Simulation summary

[CHGNet 0.3.0 (machine-learned potential)] cubic GeTe in Fm-3m: incompressibility = 45 GPa; vs lab value: GeTe (R3m): bulk modulus = 36.7 GPa (resonant ultrasound spectroscopy at room temperature)
[MACE-MPA-0 (machine-learned potential)] Pt3Ir3Mn2B2 in P4mm: incompressibility = 220 GPa
[PET-OMat-S (machine-learned potential)] ScN (scandium nitride) in P6_3mc, using the InN cell parameters: incompressibility = 97 GPa; vs lab value: ScN (Fm-3m): bulk modulus = 221 GPa (powder, synchrotron XRD in a diamond anvil cell to 53.9 GPa)
[PET-MAD-S 1.6 (machine-learned potential)] SnMg3 in Pm-3m: incompressibility = 45 GPa
[DFT-PBEsol] PdMg in R-3m: incompressibility = 101 GPa
[PBE+D3(BJ)] BiAgAsI in R3m: incompressibility = 46 GPa
[PET-MAD-S 1.6 (machine-learned potential)] Zr6CN5 in P-3m1: incompressibility = 212 GPa
[SevenNet-l3i5 (machine-learned potential)] InScY2N4 in I4/mmm: incompressibility = 155 GPa
[PET-OMat-S (machine-learned potential)] ZnSiPAs in R3m: incompressibility = 68 GPa
[PBE+D2] Mg4N in Pm-3m: incompressibility = 77 GPa
[DFT-PBEsol] Be2C in Fm-3m: incompressibility = 206 GPa
[DFT-PBE] In2GaAlAs4 in P3m1: incompressibility = 55 GPa
[CHGNet 0.3.0 (machine-learned potential)] ZnTe (zinc telluride): incompressibility = 62 GPa; vs lab value: bulk modulus = 51 GPa
[PET-OMat-S (machine-learned potential)] Sb3Ga3P2As4 in Cm: incompressibility = 47 GPa
[MACE-MPA-0 (machine-learned potential)] ordered FeSn0.25Si0.75 in R3: incompressibility = 152 GPa
[PET-MAD-S 1.6 (machine-learned potential)] Cd3SbAs in Cmme: incompressibility = 45 GPa
[PBEsol+U] ZrGeO4 (zirconium germanate) in I-4m2: incompressibility = 171 GPa; vs lab value: ZrGeO4 (I41/a): bulk modulus = 238 GPa (high-pressure angle-dispersive powder X-ray diffraction)
[SevenNet-0 (machine-learned potential)] BaSO4 (barium sulfate) in Cmcm: incompressibility = 43 GPa; vs lab value: BaSO4 (barite): bulk modulus = 55 GPa (298 K, adiabatic, isotropic average)
[EAM (force field)] TaW in Cmmm: incompressibility = 248 GPa
[DFT-PBEsol] half-Heusler BiNiLu: incompressibility = 96 GPa
[DFT-PBEsol] NiAgZr2 in P4/mmm: incompressibility = 124 GPa
[DFT (LDA)] marcasite-type iron diselenide in Pnnm: incompressibility = 145 GPa; vs lab value: bulk modulus = 114.1 GPa (marcasite type (ferroselite), single crystal, 298 K, third-order Birch-Murnaghan fit, pressure derivative fixed at 4.6, X-ray diffraction under pressure)
[PET-OMat-S (machine-learned potential)] ordered Ta5Ge1.5Si1.5 in Fmm2: incompressibility = 205 GPa
[PET-MAD-S 1.6 (machine-learned potential)] Pd3PtTi4Si8 in Pm: incompressibility = 132 GPa